Computed values

[PBEsol] nickel monogermanide, (001) slab, around 9 Å in thickness: work function = 4.55 eV
[PBEsol] Li3InGa in R3m, (11-20) surface, 9.0 Å film: work function = 3.85 eV
[HSE06] orthorhombic ordered NbAs0.5P0.5(100) in Pmm2, t_film = 8.4 Å: work function = 4.88 eV
[PBEsol] Pt-Ni compound PtNi3, (111) slab, ~8 Å thick, outermost Pt replaced by Mn: work function = 4.70 eV
[PBEsol] hexagonal titanium(II) selenide(10-10) in P6_3/mmc, t_film = 5.8 Å: work function = 3.93 eV
[PBEsol] orthorhombic Sc-Ta-Al compound ScTaAl2(100) in Pmn2_1, t_film = 7.6 Å: work function = 3.52 eV
[BLYP] trigonal ZrTi2N3 (zirconium titanium nitride) in P-3m1, (10-10) facet, t_film = 10.6 Å: work function = 3.18 eV
[PBEsol] orthorhombic PdNiGe2 (palladium nickel germanide) in Pmn2_1, (100) facet, t_film = 3.5 Å: work function = 4.85 eV
[AM05] iron diantimonide, (001) slab, ~8 Å thick, outermost Fe replaced by Ni: work function = 4.29 eV
[PBEsol] hexagonal tungsten monophosphide(11-20) in P-6m2, t_film = 6.4 Å: work function = 4.67 eV
[PBEsol] hexagonal Co-Pd compound CoPd(11-20) in P-6m2, t_film = 6.6 Å: work function = 4.69 eV
[PBE] tetragonal Rh-Co-Al compound RhCoAl2(110) in P4/mmm, t_film = 4.2 Å: work function = 4.69 eV
[optB88-vdW] palladium(111), t_film = 9.1 Å: work function = 5.58 eV; vs experiment: work function = 5.55 eV ((111) face)
[PBEsol] aluminium(111), t_film = 16.3 Å: work function = 4.11 eV; vs experiment: work function = 4.25 eV (fcc, (111) face)
[PBE] orthorhombic palladium monosilicide(001), t_film = 9.1 Å: work function = 4.62 eV
[r²SCAN] CaPd2As2 (calcium palladium arsenide), (100) slab, ca. 9 Å thick, in the ordered crystal's own setting: work function = 4.15 eV
[LDA] Ta-W-Mo compound TaWMo, (100) slab, thickness t ≈ 8 Å (ordered-cell indices), Nb substitution at the outermost Mo sites: work function = 3.66 eV
[revPBE] Nb-W-Mo compound NbWMo, (010) slab, thickness t ≈ 9 Å (ordered-cell indices), Si substitution at the outermost Mo sites: work function = 4.05 eV
[optB88-vdW] orthorhombic ordered W0.5Mo0.5N(100) in Imm2, t_film = 8.6 Å: work function = 4.77 eV
[revPBE] 4H-Ag in P63/mmc, (0001) surface, 16.3 Å film: work function = 4.26 eV; vs experiment: Ag (phase not stated): work function = 4.26 eV (polycrystal, not well substantiated, photoelectric)
[RPBE+U] monoclinic KMnS2 (potassium manganese sulfide) in C2/c, (001) facet, t_film = 7.3 Å (remark: doubtful): work function = 4.69 eV
[r²SCAN] AgInSn in Amm2, (010) surface, 3.5 Å film: work function = 4.06 eV
[LDA] tetragonal Mn-Zn-Al compound Mn2ZnAl(110) in P4/mmm, t_film = 3.8 Å: work function = 4.38 eV
[LDA] delafossite CoPdO2(11-20) in R-3m, t_film = 8.6 Å: work function = 5.08 eV; vs experiment: CoPdO2 (R-3m): work function = 7.8 eV (single crystal, (0001) face, scanning tunnelling microscopy)